compound  space group  system  functional  remark  result  expt.
ScCl3  P63/m  -  GW (G₀W₀@PBE)  -  computed Eg (direct) 5.916 eV  -
Pb7SnSe8 (lead tin selenide)  Fm-3m  -  PBEsol  -  bulk modulus B0 54 GPa  -
Mg-Pd-Ga compound MgPd5Ga2  I4/mmm  -  r2SCAN+rVV10  -  V/N 14.7 Å3/atom  -
NbP  I41md  -  r2SCAN+rVV10  -  computed band gap Eg 0.00 eV  band gap 0 eV (a metal, no gap)
Au-Pd compound Au3Pd  I4/mmm  -  LDA  -  near-Fermi-level density of states (DOS, window half-width ≈ 0.2 eV) 0.321 states/eV per atom; Fermi velocity averaged over the Fermi surface 9.354 10⁵ m/s  -
beta-InSe  -  +2% uniaxial strain along [0001], other dimensions held  r2SCAN+D3(BJ)  without LO-TO splitting  top zone-centre optical mode 228 cm-1  unstrained InSe (P63/mmc): highest zone-centre phonon 227 cm⁻¹ (micro-Raman at room temperature)
Br3F  Cmc21  -  rev-vdW-DF2  -  average electron effective mass 0.57 m0  -
Sc3TiN4  P2/c  -  MACE-MPA-0 (machine-learned potential)  -  bulk modulus B0 220 GPa  -
PoCl2  P4/mmm  started as P4/mmm  r2SCAN  -  enthalpy of formation -0.29 eV per atom  -
Mg-Rh-Pt compound Mg6Rh2Pt  P-3m1  -  SCAN  doubtful: it includes the strain energy of another functional's geometry  enthalpy of formation -0.56 eV per atom  -
Ru2V2Ti2NbZr  P-4m2  -  PET-OMat-S (machine-learned potential)  -  elastic stiffness coefficient c44 46.75 GPa; highest Gamma-point phonon wavenumber of the calculated cell 240.9 cm-1; isotropic Poisson ratio (VRH) 0.336; longitudinal wave velocity of the polycrystalline aggregate 5.369 km s⁻¹; polycrystalline transverse sound velocity 2.665 km s⁻¹; Debye temperature derived from elastic moduli 353.1 K  -
PtCoFe2La2B4  C222  +1.5% uniaxial strain along [001], other dimensions held  HSE06  -  near-Fermi-level density of states (DOS, window half-width ≈ 0.2 eV) 0.273 states/eV per atom; energy difference ΔE with respect to the unstrained lattice 3.412 meV per atom; uniaxial stress (tension positive) 5.065 GPa  -
cubic perovskite BiBaO3  -  at 4 GPa  mBEEF  -  near-Fermi-level density of states (DOS, window half-width ≈ 0.2 eV) 0.150 states/eV per atom  -
Y-Ni-Mn-Al compound Y3Ni2MnAl3  P-62m  spins parallel  LDA  -  computed band gap Eg 0.00 eV  -
In2Al2PAsSb2  Amm2  -  r2SCAN50  -  computed band gap Eg 2.76 eV  -
YWO4 (yttrium tungsten oxide)  Cmmm  -1.5% biaxial strain in the (010) plane  TASK  -  near-Fermi-level density of states (DOS, window half-width ≈ 0.2 eV) 0.425 states/eV per atom  -
CaZnOS  Cmc21  -  r2SCAN  -  enthalpy of formation -2.11 eV per atom  -
C8H24Cl2CuN4O8  P-1  -  TM  doubtful: the cells may be in different spin or electronic states, so their differences needn't come from the stated change  computed band gap Eg 1.27 eV  -
ZnCaOTe  P63mc  -  PBEsol  -  static dielectric constant κ 13.5  -
Hf-Ni compound HfNi7  P-6m2  -  vdW-DF2  -  net spin moment 0.12 μ_B/atom  -
TiMoN2 (titanium molybdenum nitride)  R-3m  -  MACE-MPA-0 (machine-learned potential)  -  enthalpy of formation -0.98 eV per atom  -
Ba2PBr  R-3m  -  r2SCAN  doubtful  hole conductivity effective mass (directional harmonic mean) 1.654 m0  -
Zr-Nb-Mn-Fe compound ZrNbMnFe  F-43m  -  PBEsol  -  minimum optical phonon frequency ω_min at the Γ point (imaginary modes negative) 218.0 cm-1  -
VO2 (vanadium oxide)  Cmcm  +2.25% biaxial strain in the (001) plane, other dimensions held  PBEsol+DMFT  -  largest persistent d-electron local moment in the paramagnet 1.913 Bohr magnetons; maximum instantaneous local moment of a d shell 2.151 Bohr magnetons  -